DFT results

formula; symmetry; functional; volume per atom [Å³ per atom]; experiment
K2S; Fm-3m; DFT-PBEsol; 32.6; volume = 33.65 Å³/atom (diffraction)
CsCl-type TaW; -; DFT-PBE; 17.1; -